First-principles data

We ran HSE12 on WPt2 (Immm) and found that its lowest zone-centre optic mode frequency (negative when imaginary) is 116.1 cm⁻¹. When Hg3ZnSeS2Te (Cm) is calculated with Stillinger-Weber (force field), the transverse acoustic velocity vT in polycrystalline form is 1.742 km s⁻¹ and the Debye temperature from elastic constants is 195.2 K. We ran DFT (PBEsol) on IrIn6 (P4/mmm) and found that its atomic volume is 23.6 Å3/atom. When Ba3Cd2Sb4 (C2/m) is calculated with HSE12, the atomic volume is 35.4 Å3/atom. Experimentally, it has a volume of 34.31 Å³/atom (120 K, diffraction). When iron monoboride (P-6m2) ((11-20) plane strained biaxially by +1.5%) is calculated with r2SCAN meta-GGA, the density of states within about 0.2 eV of the Fermi energy is 0.417 states/eV per atom, the mean carrier speed at the Fermi energy is 3.812 10⁵ m/s, the strain-induced change in total energy is 7.072 meV atom⁻¹ and the average in-plane stress (tensile positive) is 9.253 GPa. We ran HSE06 hybrid DFT on Tl6WO12 (R-3) and found that its theoretical VBM–CBM gap is 1.37 eV. We ran DFT (PBEsol) on SrCu2SiS4 (I-42m) ((001) plane strained biaxially by +2.4%) and found that its lowest zone-centre optic mode frequency (negative when imaginary) is 45.26 cm⁻¹. When chalcopyrite copper aluminum disulfide (I-42d) (under 8 GPa pressure) is calculated with DFT (PBEsol), the lattice constant a is 5.122 Å, the c is 10.23 Å, the density ρ is 3.826 g/cm³, the ⟨dNN⟩ is 2.217 Å, the shortest bond length from Al to its first coordination sphere is 2.218 Å and the longest Al bond length in the first coordination shell is 2.218 Å. As measured, CuAlS2 (I-42d) at ambient pressure has a = 5.31, c = 10.42 Å (experimental value quoted from Hahn et al.). As measured, CuAlS2 (chalcopyrite, I-42d) at ambient pressure has a density of 3.47 g/cm³.